monoclinic MnZn<sub>5</sub>O<sub>6</sub> (Cm, #8) was studied in MACE-MPA-0 (machine-learned potential) (remark: not the ground state; without LO-TO splitting), where its highest Γ-point phonon frequency equals 505 cm-1. Within SevenNet-l3i5+D3(BJ) (machine-learned potential), rhombohedral BiSb<sub>3</sub>S<sub>6</sub> (R3m, #160) (remark: without LO-TO splitting) is found to have a highest Γ-point phonon frequency of 288 cm-1. A 2D form of hafnium(IV) selenide (uniaxially strained in-plane by +0.8%, normal to a shortest lattice vector) was studied in LDA (remark: without LO-TO splitting), where its highest Γ-point phonon frequency equals 226 cm-1. Within PET-OMAD-S (machine-learned potential), monoclinic TaVS<sub>5</sub> (Pm, #6) (remark: without LO-TO splitting) is found to have a highest Γ-point phonon frequency of 424 cm-1. h-BN (P63/mmc) (+0.75% biaxial strain in the (0001) plane) was studied in LDA (remark: without LO-TO splitting), where its highest Γ-point phonon frequency equals 1354 cm-1. Measurements on unstrained BN (hexagonal, P63/mmc) find a highest zone-centre phonon of 1370 cm⁻¹ (Lorentz oscillator parameters from literature infrared data). Within PBE+U, cubic strontium titanium trioxide (Pm-3m, #221) ([111] axis strained uniaxially by +1.6%) (remark: without LO-TO splitting) is found to have a highest Γ-point phonon frequency of 532 cm-1. In experiments on unstrained SrTiO3 (cubic perovskite, Pm-3m), the highest zone-centre phonon is 546 cm⁻¹ (earlier experimental reports). tetragonal Cs<sub>2</sub>AuPCl<sub>6</sub> (P4/mmm, #123) was studied in PET-OMAD-S (machine-learned potential) (remark: without LO-TO splitting), where its highest Γ-point phonon frequency equals 280 cm-1. L12 Fe<sub>3</sub>Pt was studied in r²SCAN (remark: without LO-TO splitting), where its highest Γ-point phonon frequency equals 274 cm-1. TaGe (F-43m) was studied in GGA-PBE (remark: without LO-TO splitting), where its highest Γ-point phonon frequency equals 234 cm-1. rhombohedral BiAlO3 (R3c) (at 2.5 GPa) was studied in PET-MAD-S 1.6 (machine-learned potential) (remark: without LO-TO splitting), where its highest Γ-point phonon frequency equals 765 cm-1. cubic ordered Cd<sub>0.75</sub>Zn<sub>0.25</sub>Te (P-43m, #215) was studied in Stillinger-Weber (force field) (remark: without LO-TO splitting), where its highest Γ-point phonon frequency equals 249 cm-1. alpha-MgCl2 (R-3m) (at 2 GPa) was studied in BLYP+D3(BJ) (remark: without LO-TO splitting), where its highest Γ-point phonon frequency equals 370 cm-1. Within PET-OMat-S (machine-learned potential), trigonal SbAlAs<sub>2</sub> (P3m1, #156) (remark: without LO-TO splitting) is found to have a highest Γ-point phonon frequency of 237 cm-1. Within MACE-MPA-0 (machine-learned potential), CaNbAsO6 (P312) (remark: without LO-TO splitting) is found to have a highest Γ-point phonon frequency of 703 cm-1. monoclinic ordered P<sub>2</sub>Se<sub>0.5</sub>S<sub>2.5</sub> (Cm, #8) was studied in PET-MAD-S 1.6+D3(BJ) (machine-learned potential) (remark: without LO-TO splitting), where its highest Γ-point phonon frequency equals 459 cm-1. Within LDA, trigonal In<sub>3</sub>BN<sub>4</sub> (P3m1, #156) (remark: without LO-TO splitting) is found to have a highest Γ-point phonon frequency of 1177 cm-1. Within MACE-MPA-0 (machine-learned potential), PbTi2SnO6 (P4/mmm) (remark: without LO-TO splitting) is found to have a highest Γ-point phonon frequency of 645 cm-1. A sheet of TlGaTe2 was studied in PBE+D3 (remark: without LO-TO splitting), where its highest Γ-point phonon frequency equals 201 cm-1. orthorhombic ordered Sn<sub>0.5</sub>Si<sub>0.5</sub>O<sub>2</sub> (Cmmm, #65) was studied in SevenNet-l3i5+D3(BJ) (machine-learned potential) (remark: without LO-TO splitting), where its highest Γ-point phonon frequency equals 822 cm-1. Within GGA-PBEsol, rhombohedral ordered Cd<sub>0.5</sub>Hg<sub>0.5</sub>S<sub>0.5</sub>Te<sub>0.5</sub> (R3m, #160) (external pressure of 0.5 GPa) (remark: without LO-TO splitting) is found to have a highest Γ-point phonon frequency of 260 cm-1. Within LDA, monoclinic Pb<sub>2</sub>OF<sub>5</sub> (C2/m, #12) (remark: without LO-TO splitting) is found to have a highest Γ-point phonon frequency of 643 cm-1. cubic Sr<sub>2</sub>HfSnO<sub>6</sub> (Fm-3m, #225) (in the Sr<sub>2</sub>HfGeO<sub>6</sub> lattice) was studied in r²SCAN (remark: without LO-TO splitting), where its highest Γ-point phonon frequency equals 996 cm-1. Within SevenNet-0 (machine-learned potential), cubic caesium cadmium triiodide (Pm-3m, #221) (remark: without LO-TO splitting) is found to have a highest Γ-point phonon frequency of 80 cm-1. FeCo (Pm-3m) (on the lattice of TiCo) was studied in GGA-PBE (remark: doubtful; without LO-TO splitting), where its highest Γ-point phonon frequency equals 181 cm-1.